Computed values

r²SCAN predicts that ThSb<sub>2</sub> in P4/nmm has a volume per atom of 30 Å³/atom. In experiments on it, the volume is 28.97 Å³/atom (diffraction).